Simulation summary

crystal  symmetry  system  functional  result  experimental value
tetragonal ThAu2Si2  I4/mmm  -  r2SCAN meta-GGA  B0 137 GPa  -
Cs2F  P63/mmc  -  r²SCAN+rVV10  area-normalized exfoliation energy 27.8 meV Å⁻²; exfoliation energy without dispersion correction 23.6 meV Å⁻²  -
tetragonal Th10Pt8Sn5  P4/mbm  H interstitial  r2SCAN meta-GGA  binding energy of a single interstitial H atom 0.62 eV; ΔV_rel(H_i) 0.0 Å^3; change in total cell magnetisation on addition of one hydrogen atom 0.00 μ_B  -
orthorhombic LiYGeSe4  Pnma  -  HSE06 hybrid DFT  computed band gap Eg 1.88 eV  -
rhombohedral LiSn2Te3  R-3m  (0001)-oriented surface  r²SCAN+rVV10  surface energy 0.18 J m⁻²  -
tetragonal Ta2Si  I4/mcm  (3 3 2)-oriented surface  r2SCAN meta-GGA  vacuum work function 4.31 eV  -
tetragonal KLiSn2  I4_1/acd  -  r²SCAN+rVV10  formation energy per atom -0.29 eV per atom  -
rhombohedral K3Cu3P2  R-3m  -  r²SCAN+rVV10  mean atomic volume 22.6 A^3/atom  volume = 23.53 Å³/atom (diffraction)
monoclinic Mg2GaSbN4  P2/c  -  r²SCAN+rVV10  volumetric mass density 5.94 g cm⁻³; cohesive energy 4.08 eV per atom  -
Y2Ni2O7  Fd-3m  -  r²SCAN+U+rVV10  formation energy per atom -2.22 eV per atom  -
trigonal Pt3CuAu5  P31m  -  r2SCAN meta-GGA  volumetric mass density 18.74 g cm⁻³; E_hull (compound itself excluded from the hull) 44 meV per atom; cohesive energy 4.25 eV per atom; density of states at the Fermi energy 0.41 per eV per atom  -
triclinic Zn7PbGe8As16  P1  -  HSE06 hybrid DFT  formation energy per atom -0.15 eV per atom  -